First-principles data

ordered SrCuSi0.5Ge0.5 in Pmm2 by PET-OMat-S (machine-learned potential) => G_VRH 24.20 GPa, Young's modulus (Voigt–Reuss–Hill average) 62.52 GPa
Pb2Ga in I4/mmm by MACE-MPA-0 (machine-learned potential) => G_VRH 7.63 GPa, Young's modulus (Voigt–Reuss–Hill average) 21.56 GPa, C11 52.17 GPa, C12 31.71 GPa, C13 38.69 GPa, C33 46.27 GPa
zirconium silicate in Cmmm by PBE => G_VRH 121.0 GPa, Young's modulus (Voigt–Reuss–Hill average) 309.0 GPa; vs expt.: ZrSiO4 (I41/amd): shear modulus 109.3 GPa (single crystal, 295 K, Voigt-Reuss-Hill average of measured adiabatic elastic constants); ZrSiO4 (zircon, I41/amd): Young's modulus 210 GPa (ceramic, sintered, 5-15% porosity)
SnSi4Ge5 in I-4 by PET-OMat-S (machine-learned potential) => G_VRH 46.31 GPa, Young's modulus (Voigt–Reuss–Hill average) 112.4 GPa, C11 118.7 GPa, C12 34.20 GPa, C13 42.74 GPa, C33 111.6 GPa
iron(III) tantalate in F222 by MACE-MPA-0 (machine-learned potential) => G_VRH 61.86 GPa, Young's modulus (Voigt–Reuss–Hill average) 165.2 GPa, ω_max(Γ) of the simulation cell 853.5 cm^-1, isotropic Poisson ratio (VRH) 0.335, longitudinal wave velocity of the polycrystalline aggregate 6.210 km s⁻¹, polycrystalline shear wave velocity 3.091 km s⁻¹
tellurium-I by PBE+D3(BJ) => G_VRH 23.71 GPa, Young's modulus (Voigt–Reuss–Hill average) 58.33 GPa, C11 54.13 GPa, C12 11.97 GPa, C13 32.98 GPa, C33 86.41 GPa; vs expt.: shear modulus 15.7 GPa (291 K), Young's modulus 41.2 GPa (291 K), C11 34.4 GPa (trigonal, single crystal, 298 K), C12 9.1 GPa (single crystal), C13 25 GPa (single crystal, 295 K, sound velocity), C33 72.2 GPa (trigonal, adiabatic)
Th2PdAu3 in P-6m2 by MACE-MPA-0 (machine-learned potential) => G_VRH 16.44 GPa, Young's modulus (Voigt–Reuss–Hill average) 46.91 GPa, C11 165.0 GPa, C12 141.8 GPa, C13 77.10 GPa, C33 108.0 GPa
zinc metagermanate in C2/m by PBE => G_VRH 51.09 GPa, Young's modulus (Voigt–Reuss–Hill average) 136.7 GPa, isotropic Poisson ratio (VRH) 0.337, longitudinal wave velocity of the polycrystalline aggregate 6.076 km s⁻¹, polycrystalline shear wave velocity 3.010 km s⁻¹
SbScSe2Te in R3m by PET-OMAD-S+D3(BJ) (machine-learned potential) => G_VRH 32.34 GPa, Young's modulus (Voigt–Reuss–Hill average) 80.31 GPa, C11 88.80 GPa, C12 24.84 GPa, C13 37.25 GPa, C33 91.27 GPa
SrPdZnGe2 in I-4m2 by PET-OMat-S (machine-learned potential) => G_VRH 29.05 GPa, Young's modulus (Voigt–Reuss–Hill average) 75.85 GPa, C11 107.4 GPa, C12 25.91 GPa, C13 54.78 GPa, C33 105.9 GPa
TiMoCo6 in P4/mmm by EAM (force field) => G_VRH 47.17 GPa, Young's modulus (Voigt–Reuss–Hill average) 128.3 GPa, C11 260.7 GPa, C12 60.84 GPa, C13 140.7 GPa, C33 167.5 GPa
Ba3PbS4 in Pm-3m by MACE-MPA-0 (machine-learned potential) => G_VRH 24.96 GPa, Young's modulus (Voigt–Reuss–Hill average) 62.76 GPa, C11 91.96 GPa, C12 18.69 GPa, C44 19.22 GPa, isotropic Poisson ratio (VRH) 0.257
RuRhAl in Pmmm by SevenNet-0 (machine-learned potential) => G_VRH 35.09 GPa, Young's modulus (Voigt–Reuss–Hill average) 99.20 GPa, isotropic Poisson ratio (VRH) 0.413, longitudinal wave velocity of the polycrystalline aggregate 5.651 km s⁻¹, polycrystalline shear wave velocity 2.172 km s⁻¹, Θ_D (elastic) 284.2 K
Co3Ni5Si3Ge in Pm by PET-OMat-S (machine-learned potential) => G_VRH 75.67 GPa, Young's modulus (Voigt–Reuss–Hill average) 201.0 GPa, isotropic Poisson ratio (VRH) 0.328, longitudinal wave velocity of the polycrystalline aggregate 6.144 km s⁻¹, polycrystalline shear wave velocity 3.106 km s⁻¹, Θ_D (elastic) 465.2 K
Ti2IrCu in P4/mmm by PET-OMat-S (machine-learned potential) => G_VRH 54.85 GPa, Young's modulus (Voigt–Reuss–Hill average) 148.5 GPa, C11 213.4 GPa, C12 161.3 GPa, C13 141.9 GPa, C33 207.8 GPa
ordered Mg0.4Cd0.2Zn0.4O in Imm2 by MACE-MPA-0 (machine-learned potential) => G_VRH 36.32 GPa, Young's modulus (Voigt–Reuss–Hill average) 98.20 GPa, isotropic Poisson ratio (VRH) 0.352, longitudinal wave velocity of the polycrystalline aggregate 5.816 km s⁻¹, polycrystalline shear wave velocity 2.781 km s⁻¹, Θ_D (elastic) 394.6 K
Zr8C3N5 in C2/m, ordered C2/m structure with 54% unlike-atom pairs by PET-OMat-S (machine-learned potential) => G_VRH 149.3 GPa, Young's modulus (Voigt–Reuss–Hill average) 368.6 GPa, energy difference ΔE with respect to the Cm ordered configuration -7.221 meV atom⁻¹
ordered Sr0.5Ca0.5O in R-3m by MACE-MPA-0 (machine-learned potential) => G_VRH 61.92 GPa, Young's modulus (Voigt–Reuss–Hill average) 151.9 GPa, C11 172.9 GPa, C12 52.98 GPa, C13 49.69 GPa, C33 181.4 GPa
niobium iron antimonide half-Heusler by r2SCAN => G_VRH 88.95 GPa, Young's modulus (Voigt–Reuss–Hill average) 229.1 GPa, C11 342.6 GPa, C12 98.68 GPa, C44 71.86 GPa
SnTiSi2O8 in Pmmm by MACE-MPA-0 (machine-learned potential) => G_VRH 121.9 GPa, Young's modulus (Voigt–Reuss–Hill average) 307.4 GPa
IrCo3Si4 in R3 by MACE-MPA-0 (machine-learned potential) => G_VRH 115.4 GPa, Young's modulus (Voigt–Reuss–Hill average) 300.2 GPa, C11 396.9 GPa, C12 165.7 GPa, C13 176.5 GPa, C33 435.8 GPa
Cd3SeTe2 in P3m1, cell parameters taken from Hg3SeTe2 by PBEsol => G_VRH 14.60 GPa, Young's modulus (Voigt–Reuss–Hill average) 39.16 GPa, C11 64.23 GPa, C12 30.83 GPa, C13 27.49 GPa
NbAl5 in R-3c by PET-OMat-S (machine-learned potential) => G_VRH 70.58 GPa, Young's modulus (Voigt–Reuss–Hill average) 173.0 GPa, C11 170.6 GPa, C12 44.81 GPa, C13 77.94 GPa, C33 223.2 GPa
VTiSi in F-43m by MACE-MPA-0 (machine-learned potential) (remark: doubtful: the cell is unstable against strain in DFT) => G_VRH 15.82 GPa, Young's modulus (Voigt–Reuss–Hill average) 45.33 GPa, C11 127.6 GPa, C12 103.8 GPa, C44 19.16 GPa, isotropic Poisson ratio (VRH) 0.432
Cd2Zn6S5Se3 in P3m1 by Stillinger-Weber (force field) => G_VRH 33.37 GPa, Young's modulus (Voigt–Reuss–Hill average) 87.77 GPa, C11 124.7 GPa, C12 55.35 GPa, C13 54.32 GPa, C33 134.3 GPa
ilmenite-type magnesium metagermanate in R-3 by LDA => G_VRH 107.4 GPa, Young's modulus (Voigt–Reuss–Hill average) 269.7 GPa, C11 379.1 GPa, C12 139.9 GPa, C13 82.85 GPa, C33 306.1 GPa
Sr in Fm-3m by PBEsol (remark: doubtful: differences from other cells or methods may come from unequal k-meshes, smearings or other settings) => G_VRH 6.34 GPa, Young's modulus (Voigt–Reuss–Hill average) 16.35 GPa, C11 16.09 GPa, C12 11.35 GPa, C44 11.95 GPa; vs expt.: shear modulus 6.03 GPa, Young's modulus 15.7 GPa (α (A1), 298 K), C11 17 GPa (from measured phonon spectra), C12 12.04 GPa (from measured phonon spectra), C44 9.9 GPa (from measured phonon spectra)
IrNiSi2 in Pmn21 by SevenNet-0 (machine-learned potential) (remark: doubtful: it relaxed to a cell whose proportions differ from the given one's by over 8%) => G_VRH 44.10 GPa, Young's modulus (Voigt–Reuss–Hill average) 121.7 GPa, isotropic Poisson ratio (VRH) 0.380, longitudinal wave velocity of the polycrystalline aggregate 4.886 km s⁻¹, polycrystalline shear wave velocity 2.153 km s⁻¹, Θ_D (elastic) 304.6 K
CoNiCu in P3m1 by PET-OMat-S (machine-learned potential) => G_VRH 75.53 GPa, Young's modulus (Voigt–Reuss–Hill average) 198.4 GPa, C11 311.6 GPa, C12 129.0 GPa, C13 98.28 GPa, C33 319.4 GPa
Zr3Si3N8 in R3 by SevenNet-l3i5 (machine-learned potential) => G_VRH 71.71 GPa, Young's modulus (Voigt–Reuss–Hill average) 186.2 GPa, C11 248.5 GPa, C12 103.2 GPa, C13 87.76 GPa, C33 339.3 GPa
Zr3C2N in P-31m by PET-OMat-S (machine-learned potential) => G_VRH 139.6 GPa, Young's modulus (Voigt–Reuss–Hill average) 346.1 GPa, energy difference ΔE with respect to the P6322 ordered configuration -0.020 meV atom⁻¹
Ni3AgCu2Sn2 in Pmm2 by PET-OMat-S (machine-learned potential) => G_VRH 35.57 GPa, Young's modulus (Voigt–Reuss–Hill average) 97.48 GPa